According to hybrid DFT (HSE06), Y substituting for Ba in BaTi2HfO6 (Pmn21) (1 in 4) has a computed widest band gap in the vicinity of the Fermi level of 1.510 eV, a computed energy separation between the highest filled and lowest empty states of 0.211 eV, a net spin magnetization integrated over the cell of 9 μB and a maximum atom-resolved spin moment of 0.846 μB.
At the DD-r2SCANH level, a neutral Se vacancy (next to 2 Cd and 2 Zn) in CdZn4Se2Te3 (Cm, monoclinic) (simulation box of 30 atoms) shows a computed widest band gap in the vicinity of the Fermi level of 2.134 eV and a computed energy separation between the highest filled and lowest empty states of 2.134 eV.
According to TM, neutral interstitial H in cesium cadmium phosphide (CsCd4P3) (P4/mmm, tetragonal) (simulation box of 32 atoms) has a computed widest band gap in the vicinity of the Fermi level of 0.679 eV and a computed energy separation between the highest filled and lowest empty states of 0.000 eV.
At the DFT (PBEsol) level, a neutral O vacancy in Eu3B2O6 (R-3c, rhombohedral) (simulation box of 44 atoms) shows a computed widest band gap in the vicinity of the Fermi level of 0.308 eV and a computed energy separation between the highest filled and lowest empty states of 0.308 eV.
At the hybrid DFT (HSE06) level, substitutional Sb on the Te site (site 4 of 6) in Cd6HgSeTe6 (R3m, rhombohedral) (1 in every 18 substituted) (remark: doubtful: a missing or small moment may come from starting with too little spin, or none) shows a computed widest band gap in the vicinity of the Fermi level of 0.605 eV, a net spin magnetization integrated over the cell of 0.000 μB and a maximum atom-resolved spin moment of 0.000 μB.
At the hybrid DFT (HSE06) level, substitutional S on the O site in scheelite GdVO4 (1 in every 16 substituted) shows a computed widest band gap in the vicinity of the Fermi level of 2.805 eV, a computed energy separation between the highest filled and lowest empty states of 2.805 eV, a net spin magnetization integrated over the cell of 28 μB and a maximum atom-resolved spin moment of 6.847 μB.
According to DFT (r2SCAN), Ge substituting for Si in wadsleyite (Mg2SiO4) (Imma) (1 in 4) has a computed widest band gap in the vicinity of the Fermi level of 4.875 eV and a computed energy separation between the highest filled and lowest empty states of 4.875 eV. Experiment gives undoped Mg2SiO4 (forsterite, Pnma) a band gap of 8.4 eV (single crystal).
According to DFT (PBEsol), substitutional Zn on the B site in NaBTiO4 (I-4, tetragonal) (1 in every 5 substituted) has a computed widest band gap in the vicinity of the Fermi level of 4.147 eV and a computed energy separation between the highest filled and lowest empty states of 0.000 eV.
At the hybrid DFT (HSE06) level, a neutral Te vacancy (site 1 of 4) in SnGe5Te6 (Pm, monoclinic) (simulation box of 24 atoms) shows a computed widest band gap in the vicinity of the Fermi level of 0.245 eV and a computed energy separation between the highest filled and lowest empty states of 0.000 eV.
At the r2SCAN+D3(BJ)-ATM level, substitutional Ga on the Te site in a sheet of TeSe2 (1 in every 16 substituted) shows a computed widest band gap in the vicinity of the Fermi level of 0.753 eV and a computed energy separation between the highest filled and lowest empty states of 0.000 eV.
According to DFT (r2SCAN), Hf2Ni2GaBi (Fdd2) has a computed widest band gap in the vicinity of the Fermi level of 0.468 eV and a computed energy separation between the highest filled and lowest empty states of 0.468 eV.
At the DD-r2SCANH level, α-AgAlO2 shows a computed widest band gap in the vicinity of the Fermi level of 3.338 eV and a computed energy separation between the highest filled and lowest empty states of 3.338 eV. In experiments on it, the optical gap is 3.6 eV (powder, diffuse reflectance).
According to hybrid DFT (HSE06), substitutional As on the N site in Ba3ZnN2O (P4/mmm, tetragonal) (1 in every 8 substituted) has a computed widest band gap in the vicinity of the Fermi level of 1.653 eV and a computed energy separation between the highest filled and lowest empty states of 1.653 eV.
According to DSH, scandium zinc chromium oxide (ScZnCrO4) (Imma, orthorhombic) has a computed widest band gap in the vicinity of the Fermi level of 6.296 eV, a computed energy separation between the highest filled and lowest empty states of 6.296 eV and a maximum atom-resolved spin moment of 2.669 μB.
According to evGW0@r2SCAN, Cu3AsS4 (Pmn21) has a computed widest band gap in the vicinity of the Fermi level of 0.700 eV and a computed energy separation between the highest filled and lowest empty states of 0.285 eV. Measurements on it find a band gap of 1.24 eV.
According to hybrid DFT (HSE06), substitutional P on the N site in tungsten nitride (WN2) (Fd-3m, cubic) (1 in every 16 substituted) has a computed widest band gap in the vicinity of the Fermi level of 0.569 eV and a computed energy separation between the highest filled and lowest empty states of 0.569 eV.
At the hybrid DFT (HSE06) level, substitutional N on the S site (next to 2 Ag and 2 Ga) in AgGa2S3I (Cm, monoclinic) (1 in every 15 substituted) shows a computed widest band gap in the vicinity of the Fermi level of 1.229 eV, a computed energy separation between the highest filled and lowest empty states of 0.786 eV, a net spin magnetization integrated over the cell of 1 μB and a maximum atom-resolved spin moment of 0.492 μB.
At the DFT (PBEsol) level, a neutral Sn vacancy (site 1 of 3) in Pb5Sn3SeTe7 (Cm, monoclinic) (simulation box of 48 atoms) shows a computed widest band gap in the vicinity of the Fermi level of 0.387 eV and a computed energy separation between the highest filled and lowest empty states of 0.000 eV.
At the DFT (PBEsol) level, monoclinic Ag2CO3 shows a computed widest band gap in the vicinity of the Fermi level of 0.458 eV and a computed energy separation between the highest filled and lowest empty states of 0.458 eV. Measurements on Ag2CO3 (P21/m) find a band gap of 2.5 eV (monoclinic).
At the DFT (LDA) level, a neutral Mg-on-Ca antisite defect in CaMg2PBi (P3m1, trigonal) (simulation box of 45 atoms) shows a computed widest band gap in the vicinity of the Fermi level of 0.242 eV and a computed energy separation between the highest filled and lowest empty states of 0.242 eV.
At the HISS level, Mg substituting for Ni in Ni2SiO4 (Fd-3m) (1 in 8) shows a computed widest band gap in the vicinity of the Fermi level of 5.835 eV, a computed energy separation between the highest filled and lowest empty states of 5.835 eV, a net spin magnetization integrated over the cell of 14 μB and a maximum atom-resolved spin moment of 1.765 μB.
At the DFT (r2SCAN) level, a neutral In vacancy in double perovskite Sr2InSbO6 (simulation box of 40 atoms) shows a computed widest band gap in the vicinity of the Fermi level of 2.691 eV and a computed energy separation between the highest filled and lowest empty states of 0.000 eV. Experiment gives Sr2InSbO6 (P21/c) an optical gap of 4.0 eV (roughly, leaving aside a weak absorption at lower energies, at room temperature, by diffuse reflectance, on a powder).
At the GW (G0W0@PBEsol) level, lanthanum tantalum niobium oxide (La2TaNbO8) (C2, monoclinic) shows a computed widest band gap in the vicinity of the Fermi level of 5.537 eV and a computed energy separation between the highest filled and lowest empty states of 5.537 eV.
At the r2SCAN+D3(BJ) level, substitutional S on the O site (site 1 of 3) in double perovskite Ca2AlTaO6 (1 in every 24 substituted) shows a computed widest band gap in the vicinity of the Fermi level of 3.929 eV and a computed energy separation between the highest filled and lowest empty states of 3.929 eV.